Simulation summary

Cu₂HgGeS₂Te₂ in C2 by r2SCAN → V/N 24.0 Å3/atom
Mg₃Pd₄Hg₂ in P3̄m1 by r2SCAN-L → V/N 17.3 Å3/atom
Ni₂GeSi in Pmc2₁, +1.6% uniaxial strain along [100] by r2SCAN → V/N 12.6 Å3/atom
V₃Cr₄ in R3̄, -0.5% uniaxial strain along [0001] by MACE-MPA-0 (machine-learned potential) → V/N 12.4 Å3/atom
MnTe in P6₃/mmc, -2% biaxial strain in the (0001) plane by LDA → V/N 21.0 Å3/atom [experiment: unstrained MnTe (P63/mmc): volume 24.89 Å³/atom (diffraction)]
trirutile Ta₂VO₆ by r2SCAN (remark: not the ground state) → V/N 11.6 Å3/atom [experiment: volume 11.05 Å³/atom (diffraction)]
Cd5Hg2Se7 in R3m by PET-OMat-S (machine-learned potential) → V/N 30.2 Å3/atom
MgScAl₆ in P4/mmm, +0.5% biaxial strain in the (001) plane by PBEsol → V/N 17.3 Å3/atom
ZnGeO3 in R32 by r2SCAN → V/N 9.8 Å3/atom
Sr₄In₂Zn₆Sn₃Ge₅ in Fmm2 by PET-OMat-S (machine-learned potential) → V/N 24.0 Å3/atom
Ba₂SiTeSe₃ in P2₁/m by PET-MAD-S 1.6 (machine-learned potential) → V/N 32.4 Å3/atom
LaY2ScP4 in P2/m by PBEsol → V/N 22.2 Å3/atom
CaHgGe in P6₃mc by r2SCAN → V/N 23.3 Å3/atom
Ni3Si in Pm-3m, -1% biaxial strain in the (110) plane by PBEsol → V/N 10.2 Å3/atom
FeIrCuZn in F-43m by PET-OMat-S (machine-learned potential) → V/N 13.2 Å3/atom
Cr₃Co in Pm3̄n, +0.8% uniaxial strain along [001] by LDA (remark: doubtful) → V/N 10.6 Å3/atom
SrAuTeF in P4/nmm by PBEsol → V/N 21.5 Å3/atom
CuAl₈ in I4/mmm by MACE-MPA-0 (machine-learned potential) → V/N 15.9 Å3/atom
PdSi₃P₄ in I4̄2m by r2SCAN → V/N 18.2 Å3/atom
Nb5Si3 in I4/mcm, at 4 GPa by r2SCAN → V/N 15.8 Å3/atom [experiment: Nb5Si3 (I4/mcm) at ambient pressure: volume 16.03 Å³/atom (diffraction)]
ThSnTe₃ in P2₁/m by r2SCAN → V/N 34.8 Å3/atom
Ga3BP4 in I-42m, at 6 GPa by PBEsol → V/N 16.7 Å3/atom
Pd₃Cu₇ in C2/m, +2.4% uniaxial strain along [001] by MEAM (force field) → V/N 12.2 Å3/atom
NbPtS₃Se in P3m1 by r2SCAN+rVV10 → V/N 20.1 Å3/atom
tetragonal AgInS₂ by PBEsol → V/N 23.8 Å3/atom [experiment: volume 24.16 Å³/atom (diffraction)]
GaBiTe2 in P-1 by LDA → V/N 29.4 Å3/atom
Ta₂NbS₆ in P3̄1m by r2SCAN+D3(BJ) → V/N 19.3 Å3/atom
Pb₇SSe₄Te₂ in R3̄m by PET-OMat-S (machine-learned potential) → V/N 31.1 Å3/atom
B2 VRu in Pm-3m, at 16 GPa by PET-OMat-S (machine-learned potential) → V/N 12.8 Å3/atom [experiment: VRu (Pm-3m) at ambient pressure: volume 13.50 Å³/atom (diffraction)]
BaRhPO6 in P-31c by PBEsol → V/N 13.3 Å3/atom
CrAl in Fd-3m, +3% biaxial strain in the (110) plane by PET-OMat-S (machine-learned potential) → V/N 13.5 Å3/atom
Co7Sn3 in C2/m by MACE-MPA-0 (machine-learned potential) → V/N 13.4 Å3/atom